First-principles data

## tetragonal Hf₃Zr₂Si₄ [No. 92]
r²SCAN results
volume: 18.0 Å³/atom

## Sc2Si2O7 [P21/m], (001) surface
r²SCAN+rVV10 results
ionization energy: 8.01 eV

## TlTb5Te4 [I4/m], interstitial Zn
r²SCAN+rVV10 results
remark: 4f moments left out
interstitial zinc binding energy: -2.11 eV
insertion voltage for a single Zn atom: -1.05 V
change in cell volume induced by one extra zinc atom: 18.7 Å^3
Zn-induced change in net cell magnetic moment (one atom added): 0.00 Bohr magnetons

## scheelite-type KTcO₄ [No. 88], (001)-oriented surface
HSE06, as a correction to r²SCAN+rVV10 results
remark: about 1.1 eV less on a face of like energy
E_vac − E_VBM (HSE06): 8.70 eV
HSE06 electron affinity: 3.97 eV

## monoclinic Ga₃SiCN₃ [No. 6]
r²SCAN results
volume: 11.0 Å³/atom

## orthorhombic Li₄Pr₃Sn₄ [No. 71]
r²SCAN results
volume: 24.3 Å³/atom

## rhombohedral LaMg₂Ni₉ [No. 166], (101̄7)-oriented surface
r²SCAN results
surface energy σ: 1.89 J/m2

## MgSc2S4 [Fd-3m]
HSE results
computed Eg^dir: 2.62 eV
expt.: band gap = 3.0 eV (powder, 300 K, optical)

## monoclinic Mg₇CdZn₁₆S₂₄ [No. 6], (111̄)-oriented surface
r²SCAN results
surface energy σ: 0.52 J/m2

## LaSF [P4/nmm]
r²SCAN+rVV10 results
formation energy per atom: -3.50 eV/atom

## tetragonal CaTh(AsO₄)₂ [No. 119]
r²SCAN results
formation energy per atom: -2.55 eV/atom

## Sc2SiP [Cmcm]
r²SCAN+rVV10 results
volume: 18.5 Å³/atom

## Ti6CN2 [P42/mnm], (210) surface
r²SCAN results
surface energy σ: 2.49 J/m2

## hexagonal Ti₂CBi [No. 194]
r²SCAN results
volume: 15.9 Å³/atom

## KHgBr3 [C2/c]
HSE results
computed Eg^dir: 2.64 eV

## monoclinic Cu₂HgSiTeS₃ [No. 8]
r²SCAN+rVV10 results
shear modulus of elasticity: 26 GPa
elastic modulus: 70 GPa

## Ti₅Si₂C₃ MAX phase
r²SCAN results
volume: 12.3 Å³/atom

## monoclinic ordered Ga₀.₂₅Al₀.₇₅N [No. 6]
r²SCAN+rVV10 results
compression modulus: 210 GPa

## cubic La₃In₅O₁₂ [No. 230]
r²SCAN, Reuss's bound at 300 K results
BR (300 K, r2SCAN): 125.9 GPa

## Sc2GeSe4 [Fd-3m]
r²SCAN+rVV10 results
net magnetization: 0.00 Bohr magnetons per atom

## tetragonal SrMg₂V₂O₈ [No. 110]
r²SCAN results
net magnetization: 0.00 Bohr magnetons per atom

## trigonal BaMg₂Sb₂ [No. 164]
r²SCAN+rVV10 results
ρ_calc: 4.44 g/cm3
energy above the lowest-energy combination of other phases: -112 meV/atom
cohesive energy per atom: 3.25 eV/atom
expt.: density = 4.47 g/cm³ (Al2CaSi2 type, X-ray density)

## orthorhombic SrLaGa₃O₇ [No. 35]
r²SCAN results
shear modulus of elasticity: 47 GPa
elastic modulus: 123 GPa

## Lu12NbSb3O28 [C2/m]
r²SCANh results
computed bandgap: 4.14 eV

## triclinic SnVO₄ [No. 2]
r²SCAN+U results
ρ_calc: 5.98 g/cm3
energy above the lowest-energy combination of other phases: 43 meV/atom

## orthorhombic Co₃Pt₂Ga₈ [No. 65]
GGA-PBEsol results
shear modulus of elasticity: 52 GPa
elastic modulus: 140 GPa

## tetragonal CuCd₂AlS₄ [No. 82]
the study of doping limits (r²SCAN, against HSE06's band edges) results
p-type dopability limit above the valence band edge: 0.46 eV
n-type doping limit below the CBM: 0.328 eV

## CdI2-type VTe₂
vdW-DF-cx results
net magnetization: 0.00 Bohr magnetons per atom

## Fe3Rh3Si2 [Pmmm]
r²SCAN results
shear modulus of elasticity: 83 GPa
elastic modulus: 221 GPa

## cubic MoSBr [No. 216], (111)-oriented surface
r²SCAN results
remark: may be polar
surface energy σ: 0.66 J/m2

## monoclinic Fe₂AsS₃ [No. 6]
r²SCAN results
compression modulus: 140 GPa

## InRuO4 [P2/c]
r²SCAN results
maximum local magnetic moment: 1.40 Bohr magnetons
magnetisation μ0M: 0.00 T
energy change from FM to the most stable non-FM ordering: -82 meV per magnetic atom